{"formula": "zinc-blende MnSe", "sg": "F-43m", "xc": "DFT-r2SCAN", "volume [Å³/atom]": 24.9, "expt.": "volume = 24.64 Å³/atom (diffraction)"}
{"formula": "CsLuF4", "sg": "Cmcm", "xc": "DFT-r2SCAN", "volume [Å³/atom]": 20.8}
{"formula": "Bi2Te", "sg": "P-3m1", "xc": "DFT-r2SCAN", "volume [Å³/atom]": 36.2}
{"formula": "Li2SmCuAs2", "sg": "P63mc", "xc": "DFT-r2SCAN", "volume [Å³/atom]": 18.9}
{"formula": "LiCaSb", "sg": "P63mc", "xc": "DFT-PBEsol", "volume [Å³/atom]": 23.7}
{"formula": "TmAg2AsS4", "sg": "C2", "xc": "r2SCAN+rVV10", "volume [Å³/atom]": 20.7}
{"formula": "MgCl2", "sg": "Pnnm", "xc": "r2SCAN+rVV10", "volume [Å³/atom]": 21.3, "expt.": "MgCl2 (P-3m1): volume = 22.68 Å³/atom (diffraction)"}
{"formula": "YAlBr6", "sg": "R3", "xc": "DFT-r2SCAN", "volume [Å³/atom]": 32.5}
{"formula": "SbS2", "sg": "C2/m", "xc": "r2SCAN+rVV10", "volume [Å³/atom]": 25.2}
{"formula": "ThPtSi", "sg": "I41md", "xc": "DFT-r2SCAN", "volume [Å³/atom]": 21.4}
{"formula": "CaPb2TeO6", "sg": "R-3", "xc": "DFT-r2SCAN", "volume [Å³/atom]": 14.4}
{"formula": "AgGeF5", "sg": "I-4", "xc": "r2SCAN+rVV10", "volume [Å³/atom]": 13.8}